## zinc-blende GaSb (F-43m), on the lattice of GaBi
DFT-PBE results
S-wave velocity of the polycrystalline material: 2.294 km/s
θ_D from elastic constants: 231.1 K
measured: unstrained GaSb (F-43m): transverse speed of sound = 2.52 km/s, Debye temperature = 266 K (referred to 0 K)

## Ge2 Pd1 Pt3 Si2 (No. 6)
DFT-PBE results
ΔE_f: -0.5 eV atom⁻¹

## N8 Si3 Zr3 (No. 6)
DFT-PBEsol results
computed electronic band gap: 1.9 eV

## C6 Cs2 Ir1 Li1 N6 (No. 225)
MACE-MPA-0 (machine-learned potential) results
volume: 20 Å^3/atom
measured: volume = 19.25 Å³/atom (diffraction)

## zircon (ZrSiO₄), (001) in-plane biaxial strain of +1.5%
PET-OMat-S (machine-learned potential) results
strain energy per atom: 5.023 meV per atom
average in-plane normal stress (+ tensile, − compressive): 4.621 GPa

## ordered Mg₀.₅Zn₀.₅S₀.₅Se₀.₅ (No. 156), +1.6% axial strain along [0001] at fixed cross-section
DFT-PBEsol results
total (electronic + ionic) dielectric constant: 9

## nevskite (BiSe), (0001) in-plane biaxial strain of +1.5%
PBE+D3(BJ) results
strain energy per atom: 2.904 meV per atom
average in-plane normal stress (+ tensile, − compressive): 1.119 GPa

## purple plague (AuAl₂), -0.5% uniaxial strain parallel to [111]
DFT-r2SCAN results
min. optical phonon freq. at Γ (imag. as negative): 230.8 cm-1

## N2 O3 Zr3 (No. 63)
PET-OMAD-S (machine-learned potential) results
volume: 14 Å^3/atom

## Ag1 Ni1 (No. 123)
DFT-r2SCAN results
DOS within ~0.2 eV of E_F: 1.022 states/eV per atom
mean carrier speed at the Fermi energy: 3.506 10⁵ m/s
spin polarization ratio near the Fermi energy: -67.03 %
highest spin moment of any atom: 0.416 μB

## Au3 Co1 Cu2 In6 (No. 10)
DFT-PBEsol results
DOS within ~0.4 eV of E_F: 0.438 states/eV per atom

## TiSiO4 (Cmmm), +4.5% uniaxial strain along [001], other dimensions held
GW (G₀W₀@PBE) results
computed minimum direct band gap: 2.760 eV